First-principles data

1. Ce<sub>2</sub>Co<sub>3</sub>Si<sub>5</sub> in Ibam: r²SCAN (remark: the magnetic order is undecided) net spin moment 0.00 μB/atom
2. Sr<sub>2</sub>PtH<sub>6</sub> in Cmce: r²SCAN net spin moment 0.00 μB/atom
3. SnReF<sub>6</sub> in R-3: r²SCAN net spin moment 0.00 μB/atom
4. NiPdPtGe in Fmmm: r²SCAN net spin moment 0.00 μB/atom
5. K<sub>2</sub>Cu<sub>2</sub>GeS<sub>4</sub> in C222: r2SCAN+rVV10 net spin moment 0.00 μB/atom
6. NaBS2O8 in P-4: r²SCAN net spin moment 0.00 μB/atom
7. NaHf<sub>2</sub>N<sub>3</sub> in I4/mmm: r²SCAN net spin moment 0.00 μB/atom
8. KAgH2 in I4/mcm: r2SCAN+rVV10 net spin moment 0.00 μB/atom
9. LiV<sub>2</sub>Cl<sub>6</sub> in P312: r2SCAN+U+rVV10 net spin moment 0.00 μB/atom
10. Sr2Mn2CP2 in C2/m: r²SCAN net spin moment 0.00 μB/atom
11. Al<sub>2</sub>Se<sub>3</sub> in Cc: HSEsol net spin moment 0.00 μB/atom
12. FeTaCl8 in Cmcm: r2SCAN+U+rVV10 net spin moment 0.00 μB/atom
13. Ba2SnBr3Cl3 in Pnma: HSEsol net spin moment 0.00 μB/atom
14. CuDyRb₂Se₃ in R3̄m: PBEsol (remark: 4f moments left out) net spin moment 0.00 μB/atom
15. CsFeO2 in I-42d: r2SCAN+U net spin moment 0.00 μB/atom
16. RbNaCu2O4 in Cmmm: r2SCAN+rVV10 net spin moment 0.00 μB/atom
17. Co<sub>6</sub>Fe<sub>3</sub>Si<sub>3</sub>O<sub>16</sub> in C2: r²SCAN net spin moment 0.79 μB/atom
18. ScZr<sub>5</sub>Al<sub>2</sub> in I4/mmm: r²SCAN net spin moment 0.00 μB/atom
19. Rb<sub>2</sub>TlGaF<sub>6</sub> in F-43m: HSE06 net spin moment 0.00 μB/atom
20. CdMn<sub>4</sub>Se<sub>5</sub> in I-4: r2SCAN+rVV10 net spin moment 0.00 μB/atom
21. NbCuSiH in P4/nmm: r²SCAN net spin moment 0.00 μB/atom
22. NaLiMg2N2 in P4/nmm: r²SCAN net spin moment 0.00 μB/atom
23. NaOH in C2/c: PBE net spin moment 0.00 μB/atom
24. Fr<sub>3</sub>NiCl<sub>5</sub> in Cmcm: r2SCAN+U net spin moment 0.00 μB/atom
25. KCuThSe<sub>3</sub> in Cmcm: rev-vdW-DF2 net spin moment 0.00 μB/atom
26. ThMgIn in P-62m: r²SCAN net spin moment 0.00 μB/atom
27. Ba2ZnP2 in Ibam: LAK net spin moment 0.00 μB/atom
28. OsP<sub>4</sub> in C2/c: r²SCAN net spin moment 0.00 μB/atom
29. GeB<sub>2</sub>O<sub>5</sub> in P-42<sub>1</sub>m: PBE net spin moment 0.00 μB/atom
30. Na<sub>2</sub>Ir<sub>2</sub>SnC in Immm: r²SCAN net spin moment 0.00 μB/atom
31. BaGa<sub>2</sub>SiSe<sub>6</sub> in P1: r2SCAN+rVV10 net spin moment 0.00 μB/atom
32. GdCo<sub>3</sub>B<sub>2</sub> in P6/mmm: r²SCAN net spin moment 1.17 μB/atom; vs experiment: saturation moment per atom 1.15 μB (magnetization)